- ordered GaSe0.5S0.5, sheet: HSE06@PBE (remark: doubtful) E_vac − E_CBM 3.50 eV
- rutile vanadium(IV) oxide: PET-OMAD-S (machine-learned potential) mean atomic volume 9.5 Å³ per atom; vs lab value: volume 9.77 Å³/atom (diffraction)